Calculated properties

GGA-PBEsol predicts that Nb2SrC2 (space group No. 10) has a volume of 17.0 Å3/atom.
GGA-PBEsol gives TiBiO3 (space group No. 221) a volume of 12.1 Å3/atom.
GGA-PBEsol predicts that Mg8S5Se3 (space group No. 156) has a volume of 23.9 Å3/atom.
Measurements on InSc3N (Pm-3m) find a volume of 17.60 Å³/atom (diffraction). r²SCAN predicts that antiperovskite InSc3N (space group No. 221) has a volume of 17.7 Å3/atom.
PET-OMAD-S+D3(BJ) (machine-learned potential) gives AsSbSeTe2 (space group No. 160) a volume of 26.0 Å3/atom.
DFT-LDA predicts that Cu6Ir3Pt (space group P-6m2) (at 4 GPa) has a volume of 12.3 Å3/atom.
GFN1-xTB (tight binding) gives In8PAs7 (space group No. 121) ((110) in-plane biaxial strain of -0.75%) a volume of 27.7 Å3/atom.
GGA-PBEsol predicts that Al2PAs (space group No. 8) has a volume of 21.6 Å3/atom.
GGA-PBEsol gives In3AlAs4 (space group No. 215) a volume of 27.4 Å3/atom.
GGA-PBE gives PtRuNa4Sb4 (space group No. 12) a volume of 25.8 Å3/atom.
GGA-PBEsol predicts that AlYLa2O6 (space group No. 156) has a volume of 13.7 Å3/atom.
GGA-PBEsol gives GeSi5 (space group No. 12) (+1% uniaxial strain parallel to [010]) a volume of 20.7 Å3/atom.
GGA-PBE predicts that ZrSi2O6 (space group C222) (+4.5% biaxial strain in the (010) plane) has a volume of 18.0 Å3/atom.
r²SCAN gives AlScN2 (space group No. 156) a volume of 12.4 Å3/atom.
SevenNet-0 (machine-learned potential) predicts that Hf2N2O (space group No. 15) ((001) in-plane biaxial strain of -2%) has a volume of 12.4 Å3/atom.
GGA-PBE gives SnCoNa2O4 (space group No. 12) a volume of 11.8 Å3/atom.